Computed values

B2 RuAl by SCAN → calculated band gap 0.0 eV; vs experiment: band gap = 0 eV (metallic, no gap)
Li3PTeSe3 (space group #8), +0.75% (100) biaxial strain by DFT-HSE06 → calculated direct gap E_g,dir 2.592 eV
Co2AgAl (space group #156), -1% uniaxial strain parallel to [1-100] by EAM (force field) (remark: without LO-TO splitting) → top zone-centre optical mode 294 cm⁻¹
In3GaNAs3 (space group #156) by DFT-HSE06 → DOS within ~0.2 eV of E_F 0.057 states/eV per atom
1T-SiTe2 by rVV10 → volume per atom 29 Å³/atom
NiCu4 (space group #12) by DFT-HSE06 → volume per atom 12 Å³/atom
MgCd2S2Se (space group #119), +2.4% (001) biaxial strain by DFT (LDA) → volume per atom 24 Å³/atom
Au3AlGa2Se6 (space group C2/m) by WC (remark: doubtful: it includes the strain energy of another functional's geometry) → mixing enthalpy with respect to R-3m AuAlSe2 and R-3m AuGaSe2 0.786 meV atom⁻¹
graphite (C) (space group P63/mmc), +2.4% shear strain between [11-20] and [0001] by DFT (LDA) → min. optical phonon freq. at Γ (imag. as negative) 44.40 cm⁻¹
Ca2PdO4 (space group #65) by SevenNet-l3i5 (machine-learned potential) → G_VRH 48.53 GPa, VRH Young's modulus 124.3 GPa, Poisson's ratio ν_H in the Hill approximation 0.281, v_L (polycrystal) 6.302 km/s, transverse acoustic velocity v_T in polycrystalline form 3.480 km/s, Debye temperature from elastic constants 469.9 K
ZrTaZn4 (space group F-43m) by DFT-HSE06 → formation energy -0.2 eV/atom
BaCaZnCd (space group #216) by SCAN+rVV10 → DOS within ~0.2 eV of E_F 0.784 states/eV per atom, ⟨v_F⟩ 4.395 10⁵ m/s